With HSE06, we obtain for PdCuCsSe5 [P21/m] a calculated VBM–CBM gap of 1.7 eV.
Calculations on Ba8Zn7RhC8O24F16 [Pm] with r2SCAN yield an enthalpy of formation of -2.5 eV atom⁻¹.
With PBEsol, we obtain for rocksalt LaSb a magnetization M of 0.0 μ_B/atom.
Calculations on a (010) slab of HoAu3N20O56 [P-1] with r2SCAN+rVV10 (remark: may be polar) yield a surface energy per unit area of 0.3 J m⁻².
Calculations on InMg16Ra2 [R3m] with r2SCAN yield a density of 3.09 g cm⁻³, a formation energy ΔE_cp relative to the most competing phases of 19 meV/atom, an atomisation energy per atom of 1.79 eV atom⁻¹ and a D(E_F) of 0.47 per eV per atom.
With r2SCAN, we obtain for VIrO5 [C2/c] a cell volume per atom of 13 Å³/atom.
With r2SCAN+U, we obtain for Cu8Sr8ClF31 [Cm] a cell volume per atom of 14 Å³/atom.
Calculations on TaTlS3 [Pnma] with HSE06 yield a calculated VBM–CBM gap of 0.9 eV. Measurements on it find an optical gap of 0.78 eV (at an unstated temperature).
With r2SCAN+rVV10, we obtain for CrB11S12O54 [P1] a bulk elastic modulus of 40 GPa.
With r2SCAN, we obtain for Au6Ca [C2/c] a shear modulus of 21 GPa and a modulus of elasticity in tension of 59 GPa.
Calculations on Y5Si4 [Pnma] with r2SCAN yield a mean E_vac for a set of vacancies of 1.21 eV.
With r2SCAN, we obtain for NaCa2Si3O9H [P-1] a shear modulus of 50 GPa and a modulus of elasticity in tension of 127 GPa.